1. NiDy2BaO5 in Immm: r²SCAN+U spin polarisation of a current along its best direction 0.0 %, largest altermagnetic splitting 0.00 eV, mean altermagnetic splitting 0.000 eV
2. PtPb2I6 in P-1: HSE06 theoretical band gap 2.01 eV
3. TaHfFeO6 in P42nm: PBE density 7.92 g/cm³, energy above competing phases 60 meV/atom, cohesive energy 6.80 eV/atom
4. Sb2TeSe2 in R3m: r²SCAN+rVV10 volume 29.0 Å³/atom; vs measured: volume 28.79 Å³/atom (diffraction)
5. RhNaSb in P4/nmm: r2SCAN net moment 0.00 μB/atom
6. CaO2 (calcium dioxide) in I4/mmm: r2SCAN volume 12.0 Å³/atom
7. o-RuMoP: r2SCAN density 9.36 g/cm³, energy above competing phases -40 meV/atom, cohesive energy 5.67 eV/atom, states at Fermi level 0.41 per eV per atom
8. Hg15Mn2S3 in P-6m2: PBEsol (remark: the magnetic order is undecided) largest atomic moment 1.78 μB, magnetisation 0.10 T, size of the spin polarisation at Fermi level 14 %, lead of parallel spins over the best other order 1 meV per magnetic atom
9. gamma-indium(II) selenide: r2SCAN net moment 0.00 μB/atom
10. AlPtHf in P-62m: r2SCAN energy of formation -1.11 eV/atom
11. Bi2SiO5 (bismuth metasilicate) in C2/c: r2SCAN energy of formation -1.93 eV/atom
12. Nb2NaH7 in Cmcm: PBE energy of formation -0.19 eV/atom
13. TaSe3 in P63/mcm: r²SCAN+rVV10 net moment 0.00 μB/atom
14. ZrYbF6 in Fm-3m: PBEsol with Hubbard-I f levels theoretical gap in the Hubbard-I limit, where it is zero or a 4f level sets it 2.9 eV
15. MoCrO4 in C2/m: r2SCAN volume 10.3 Å³/atom
16. NiAgF3 in R-3c: r²SCAN+U fit to orders magnon bandwidth by the fit to orders 51 meV, Curie-Weiss temperature by the fit to orders -208 K, magnon speed by the fit to orders 17.9 km/s, mean-field Néel temperature by the fit to orders 199 K
17. L12 triiron aluminide, transition: Curie: PBE force theorem, mean field mean-field Curie temperature by the force theorem 1755 K
18. VNb4Eu5O20 in I41/a: r2SCAN volume 12.8 Å³/atom
19. Li2NiSn2 in I41/amd: r2SCAN energy of formation -0.34 eV/atom
20. Cs3MnH5 in I4/mcm: r2SCAN theoretical band gap 2.53 eV
21. CeB2 in P6/mmm: r2SCAN density 7.25 g/cm³, cohesive energy 5.98 eV/atom, states at Fermi level 0.61 per eV per atom
22. Sr2H5N in Imm2: HSE06 theoretical least direct gap 4.37 eV
23. Al5Rb2Cs2F19 in P4/mmm: r2SCAN energy of formation -3.64 eV/atom
24. CsNaSnSe3 in Cmcm, gap: HSE06, wavelength: 589, thickness: 500: r²SCAN+rVV10 with independent particles and HSE06's gap electronic permittivity by independent particles 4.99